[DFT-LDA] MnH2O2 (P-3m1), on the lattice of MgH2O2 (remark: doubtful): mh* (harmonic average over directions) = 1.505 m_e
[GGA-PBEsol] Cd3O2Se (P-3m1): mean atomic volume = 15.7 Å³ per atom
[GGA-PBE] AlLa2LuO6 (R-3), -1.5% equibiaxial strain in (0001): mean atomic volume = 12.7 Å³ per atom
[HSEsol] ordered In0.8Al0.2P (R3m): calculated min. direct gap = 1.482 eV [lab value: In0.8Al0.2P (P63mc): band gap = 1.8 eV (nanostructure, 300 K, broad cathodoluminescence peak assigned to the shell)]
[PET-MAD-S 1.6+D3(BJ) (machine-learned potential)] AsF4N2P (Cm): mean atomic volume = 14.0 Å³ per atom
[r2SCAN meta-GGA] layered hexagonal AlN (P63/mmc), started as P63/mmc: incompressibility = 223 GPa [lab value: AlN (wurtzite, P63mc): bulk modulus = 210 GPa (300 K)]
[GGA-PBEsol] Cl6GeZn, two-dimensional (2D) nanosheet: lowest zone-centre optic mode frequency (negative when imaginary) = 70.02 cm⁻¹
[GGA-PBE] AlO7ScSi2 (C2), +0.75% equibiaxial strain in (100): longest Al–X distance (X = first-shell neighbor) = 2.016 Å, strain along the (100) plane normal = -0.624 %
[GGA-PBEsol] CuTa2 (P4/mmm) (remark: doubtful: it includes the strain energy of another functional's geometry): formation energy = 0.70 eV atom⁻¹
[PET-OMAD-S (machine-learned potential)] ordered Ge1.5Si1.5N4 (R-3m): mean atomic volume = 9.1 Å³ per atom
[HSE06+D3(BJ)] wurtzite CdS (P63mc): calculated electronic band gap = 2.28 eV [lab value: band gap = 2.4 eV (bulk)]
[WC] NiPd (R-3m), ε_[11-20] = -1%, uniaxial: density of electronic states g(E) within roughly 0.2 eV on either side of the Fermi level = 1.673 states/eV per atom, mean magnitude of the group velocity on the Fermi surface = 2.762 10⁵ m/s, spin polarisation of the electronic states near the Fermi level = -79.24 %, maximum local spin moment = 0.810 μ_B
[DFT-LDA] Al2S3 (P61), at 2 GPa: calculated min. direct gap = 3.139 eV [lab value: Al2S3 (P61) at ambient pressure: band gap = 4.1 eV]
[DFT-LDA] MnPS3 (C2/m), +1.6% equibiaxial strain in (001): calculated min. direct gap = 1.041 eV [lab value: unstrained MnPS3 (monoclinic, C2/m): band gap = 3.0 eV]
[DFT-LDA] AsILi4 (I4/mmm) (remark: without LO-TO splitting): ω_max(Γ) = 381 cm⁻¹
[MACE-MPA-0 (machine-learned potential)] Ba2RuNbO6 (P4/mmm), +0.8% biaxial strain in the (110) plane: elastic strain energy = 1.316 meV per atom, mean in-plane stress (negative in compression) = 1.891 GPa